{"formula": "LaPdZn3", "sg": "P6_3/mmc", "xc": "r²SCAN", "interband ε2 at 0.5 eV": 63, "interband ε2 at 0.75 eV": 55, "interband ε2 at 1 eV": 47, "interband ε2 at 1.25 eV": 40, "interband ε2 at 1.5 eV": 27, "interband ε2 at 2 eV": 18}
{"formula": "YMoO3", "sg": "Pnma", "xc": "HSE06", "computed min. direct gap [eV]": 2.86}
{"formula": "In4SnS4", "sg": "Pa-3", "xc": "r2SCAN+rVV10", "atomic volume [Å³/atom]": 26.6}
{"formula": "BiSbO3", "sg": "C2/c", "xc": "r²SCAN", "first-neighbor distance r(Sb–O) [angstrom]": 1.97, "first-neighbor distance r(Bi–O) [angstrom]": 2.28}
{"formula": "TlSO2Br", "sg": "Pmmn", "xc": "HSE06", "computed bandgap [eV]": 2.65}
{"formula": "Cs3Cu2Cl5", "sg": "Pnma", "xc": "r2SCAN+rVV10", "m*_DOS (electrons) [m_e]": 0.42, "effective conduction band density of states (300 K) [cm⁻³]": 6.9e+18, "CB1–CB2 separation [eV]": 0.77, "hole DOS effective mass [m_e]": 21, "effective DOS Nv (T = 300 K) [cm⁻³]": 2.4e+21, "ΔE(VB1–VB2) [eV]": 0.00}
{"formula": "Mn2OF3", "sg": "C2/m", "xc": "r2SCAN+U", "net spin moment [μ_B/atom]": 1.17}
{"formula": "Ti4Nb4Al", "sg": "Fmmm", "xc": "r²SCAN", "volume dependence of the magnetic moment, ∂ln m/∂ln V": 2.58, "bulk modulus (K) [GPa]": 125}
{"formula": "CaCeO2Te", "sg": "I4mm", "xc": "HSE06", "computed min. direct gap [eV]": 1.14, "computed band gap in the presence of spin-orbit coupling [eV]": 0.78, "computed lowest direct bandgap including spin-orbit interaction [eV]": 0.78}
{"formula": "NiAl2TeO6", "sg": "C2/c", "xc": "r2SCAN+U", "paramagnetic Curie temperature θp [K]": 1.1}
{"formula": "LaNbIr2Al", "sg": "I-4m2", "xc": "r²SCAN", "average net Bader charge per La atom [e]": 1.56, "average net Bader charge per Nb atom [e]": 1.15, "average net Bader charge per Ir atom [e]": -2.26, "average net Bader charge per Al atom [e]": 1.81}
{"formula": "La3In4Ga2", "sg": "C2/m", "xc": "r²SCAN", "indium 5p occupation number per atom": 2.2, "occupied In 5p band center relative to the Fermi level [eV]": -2.16, "gallium 4s occupation number per atom": 1.1, "occupied Ga 4s band center relative to the Fermi level [eV]": -6.47, "gallium 4p occupation number per atom": 2.2, "occupied Ga 4p band center relative to the Fermi level [eV]": -2.18}
{"formula": "(H3O)C2O2Cl3·5H2O", "sg": "P-1", "xc": "r2SCAN + SOC", "magnitude of the valence-band spin splitting [meV]": 0.00, "α (VB spin splitting) [eV Å]": 0.00, "spin-splitting energy ΔE (CB) [meV]": 0.00, "spin-splitting parameter α of the conduction band [eV Å]": 0.00}
{"formula": "CaSnSi4O10", "sg": "P4/ncc", "xc": "r²SCAN", "first-neighbor distance r(Si–O) [angstrom]": 1.60, "first-neighbor distance r(Sn–O) [angstrom]": 2.24, "first-neighbor distance r(Ca–O) [angstrom]": 2.36}
{"formula": "C16H16N2OS", "sg": "P-1", "xc": "r2SCAN+rVV10", "ΔE(VB1–VB2) [eV]": 0.02}
{"formula": "SrLaAuTe2S", "sg": "Cmcm", "xc": "r2SCAN + SOC", "magnitude of the valence-band spin splitting [meV]": 0.00, "α (VB spin splitting) [eV Å]": 0.00, "spin-splitting energy ΔE (CB) [meV]": 0.00, "spin-splitting parameter α of the conduction band [eV Å]": 0.00}
{"formula": "FrK(ClO4)2", "sg": "R-3m", "xc": "r²SCAN", "convex hull distance ΔE_hull [meV/atom]": 22, "volumetric mass density [g/cm^3]": 3.60, "energy of formation including the spin-orbit interaction [eV atom⁻¹]": -0.731}
{"formula": "LaVO3", "sg": "Imma", "xc": "HSE06", "magnitude of the largest V magnetic moment within atomic spheres [μ_B]": 1.50, "experiment": "LaVO3 (distorted perovskite, Pnma): ordered moment = 1.3 μB (for V, neutron scattering)"}
{"formula": "ordered Hf0.25Zr0.75Mn2", "sg": "R3m", "xc": "r²SCAN", "unscreened plasma frequency [eV]": 2.04, "rms electron group velocity at EF [×10⁵ m/s]": 1.94, "electrical resistivity times electron MFP [×10⁻¹⁶ Ω m²]": 24.7, "min. plasma freq. [eV]": 1.84, "highest plasma frequency ωp in any direction [eV]": 2.13, "best-axis ρλ [×10⁻¹⁶ Ω m²]": 23.0}
{"formula": "BaMg2AuGe", "sg": "I4mm", "xc": "r²SCAN", "electric field gradient Vzz at Ba [×10²¹ V/m²]": 9.97, "quadrupole asymmetry parameter for barium": 0.00, "magnitude of e²qQ/h at the Ba site [MHz]": 56.9, "highest NQR transition frequency for Ba [MHz]": 28.5, "electric field gradient Vzz at Mg [×10²¹ V/m²]": -0.46, "quadrupole asymmetry parameter for magnesium": 0.77}
{"formula": "Ca2Co2RhIr2B4", "sg": "Fmmm", "xc": "r²SCAN", "magnitude of e²qQ/h at the B site [MHz]": 0.685, "highest NQR transition frequency for B [MHz]": 0.345}
{"formula": "Cu3Fe4(PO4)6", "sg": "P-1", "xc": "r2SCAN+U", "C45 [GPa]": -1.2, "C46 [GPa]": 0.8, "C56 [GPa]": 8.8}
{"formula": "Mg2Ag3Au3", "sg": "Immm", "xc": "r²SCAN", "Ag 4d partial density of states at the Fermi level per eV per Ag atom": 0.032, "Au 5d partial density of states at the Fermi level per eV per Au atom": 0.058}
{"formula": "La6Sb3As2P", "sg": "C2/m", "xc": "r2SCAN+rVV10", "P 3p partial density of states at the Fermi level per eV per P atom": 0.031}